{"compound": "monoclinic Pd1 Pt3 Si4", "space_group": "Pm, monoclinic", "method": "PET-OMat-S (machine-learned potential)", "mean atomic volume [A^3/atom]": 15.3}
{"compound": "ordered Sn0.5Ge0.5Se", "system": "2D sheet", "method": "rev-vdW-DF2", "conduction band minimum below the vacuum level [eV]": 4.12}
{"compound": "Ni3Si", "space_group": "Pm-3m", "system": "+3.6% biaxial strain in the (111) plane", "method": "PET-OMat-S (machine-learned potential)", "energy difference ΔE with respect to the unstrained lattice [meV atom⁻¹]": 34.31, "⟨σ∥⟩ (tension positive) [GPa]": 12.81}
{"compound": "hexagonal ordered Si0.5Ge0.5", "space_group": "P6_3/mmc, hexagonal", "method": "DFT (PBEsol)", "remark": "doubtful", "density of states within about 0.2 eV of the Fermi energy [states/eV per atom]": 0.340}
{"compound": "trigonal ordered W0.5Mo0.5Al5", "space_group": "P312, trigonal", "method": "EAM (force field)", "remark": "without LO-TO splitting", "highest phonon wavenumber at q = 0 (without LO–TO splitting) [cm-1]": 280}
{"compound": "monoclinic Gd3 Ir1 Ni1", "space_group": "C2/m, monoclinic", "method": "PBE+U", "unit-cell edge length a [Å]": 13.52, "cell length b [Å]": 3.924, "unit cell dimension c [Å]": 9.470, "lattice parameter β (conventional cell) [deg]": 107.7}
{"compound": "hexagonal In2 Pt3", "space_group": "P6_3/mmc, hexagonal", "system": "-0.75% uniaxial deformation along [0001]", "method": "DFT (PBEsol)", "unit-cell edge length a [Å]": 5.591, "unit cell dimension c [Å]": 13.62, "density [g/cm3]": 14.68, "avg. NN distance rNN [Å]": 2.737, "shortest bond length from In to its first coordination sphere [Å]": 2.722, "distance from indium to the furthest atom in its first coordination sphere [Å]": 2.883, "measured": "unstrained In2 Pt3 (hexagonal Pt3Tl2 type, P63/mmc): a = 5.576, c = 13.692 Å (300 K, x-ray powder diffraction)"}
{"compound": "chalcostibite CuSbS2", "system": "+1.6% biaxial strain in (001), no Poisson relaxation", "method": "MACE-MPA-0+D3(BJ) (machine-learned potential)", "energy difference ΔE with respect to the unstrained lattice [meV atom⁻¹]": 3.869, "⟨σ∥⟩ (tension positive) [GPa]": 1.858}
{"compound": "cubic Ge1 Pb1", "space_group": "F-43m, cubic", "system": "fixed SnGe cell", "method": "MACE-MPA-0 (machine-learned potential)", "longitudinal sound velocity vl (polycrystalline) [km/s]": 3.552, "polycrystalline shear wave velocity [km/s]": 1.334, "Debye characteristic temperature from elastic data [K]": 147.6}
{"compound": "hexagonal C2 Ga1 Nb1", "space_group": "P6_3mc, hexagonal", "system": "ε_biax = -1.5% in the (11-20) plane", "method": "HSE06@PBE", "theoretical min. direct gap [eV]": 1.277}
{"compound": "hcp Ir", "space_group": "P63/mmc", "system": "-1% biaxial strain in the (0001) plane", "method": "SevenNet-0 (machine-learned potential)", "mean atomic volume [A^3/atom]": 14.5, "measured": "unstrained Ir (Fm-3m): volume 14.15 Å³/atom (diffraction)"}
{"compound": "hexagonal C1 Ge1", "space_group": "P6_3/mmc, hexagonal", "method": "PBE+D3(BJ)", "directionally averaged hole effective mass (harmonic mean) [m0]": 0.543}
{"compound": "tetragonal C1 Hf2 N2 Ti1", "space_group": "I4mm, tetragonal", "system": "ε_biax = +0.5% in the (001) plane", "method": "DFT (PBEsol)", "mean atomic volume [A^3/atom]": 11.1}
{"compound": "CuAu-I Al0.5Ga0.5As", "method": "HSE06 hybrid DFT", "theoretical min. direct gap [eV]": 1.522}
{"compound": "hexagonal Co4 Ge1 Mg1", "space_group": "P-6m2, hexagonal", "method": "SevenNet-l3i5 (machine-learned potential)", "B0 [GPa]": 148}
{"compound": "monoclinic N7 Ti4 V3", "space_group": "C2/m, monoclinic", "method": "PET-OMAD-S (machine-learned potential)", "remark": "without LO-TO splitting", "highest phonon wavenumber at q = 0 (without LO–TO splitting) [cm-1]": 634}
{"compound": "monoclinic In8 S1 Se6 Te1", "space_group": "Cm, monoclinic", "system": "ε_biax = -0.8% in the (100) plane", "method": "r²SCAN+D3(BJ)", "directionally averaged hole effective mass (harmonic mean) [m0]": 0.261}
{"compound": "orthorhombic Co1 Fe1 Mn1 Ni1", "space_group": "Pmmm, orthorhombic", "system": "-2% uniaxial deformation along [100]", "method": "DFT (PBE)", "density of states within about 0.2 eV of the Fermi energy [states/eV per atom]": 1.341, "avg. Fermi velocity vF [10⁵ m/s]": 2.609, "spin polarization ratio near the Fermi energy [%]": 35.91, "largest local spin magnetic moment μ_spin [Bohr magnetons]": 1.636}
{"compound": "BiTe", "space_group": "P-3m1", "system": "+2.4% biaxial strain in the (0001) plane, other dimensions held", "method": "PBE+D3(BJ)", "avg. NN distance rNN [Å]": 3.135, "shortest bond length from Te to its first coordination sphere [Å]": 3.105, "distance from tellurium to the furthest atom in its first coordination sphere [Å]": 3.293}
{"compound": "orthorhombic Co1 Fe1", "space_group": "Cmmm, orthorhombic", "method": "r2SCAN meta-GGA", "magnetic moment per atom [μB per atom]": 2.31, "measured": "Co1 Fe1 (CuZn type, Pm-3m): saturation moment per atom 2.35 μB (0 K, ordered state)"}
{"compound": "HfZr3O8", "space_group": "P-4m2", "system": "+0.75% biaxial strain in the (001) plane", "method": "DFT (PBEsol)", "mean atomic volume [A^3/atom]": 11.2}
{"compound": "tetragonal Ga1 Li1 O2", "space_group": "P4_12_12, tetragonal", "system": "fixed LiInO2 cell", "method": "DFT (PBEsol)", "remark": "without LO-TO splitting", "highest phonon wavenumber at q = 0 (without LO–TO splitting) [cm-1]": 659}
{"compound": "cubic Mg2Sn", "method": "r2SCAN meta-GGA", "Poisson's ratio (Voigt–Reuss–Hill average)": 0.188, "longitudinal sound velocity vl (polycrystalline) [km/s]": 5.152, "polycrystalline shear wave velocity [km/s]": 3.193, "Debye characteristic temperature from elastic data [K]": 355.1, "measured": "Debye temperature 340 K (from elastic constants, from measured elastic constants)"}
{"compound": "hexagonal C1 O2", "space_group": "P6_222, hexagonal", "method": "PET-MAD-S 1.6 (machine-learned potential)", "mean atomic volume [A^3/atom]": 8.0, "measured": "C1 O2 (Pa-3): volume 14.82 Å³/atom (150 K, diffraction)"}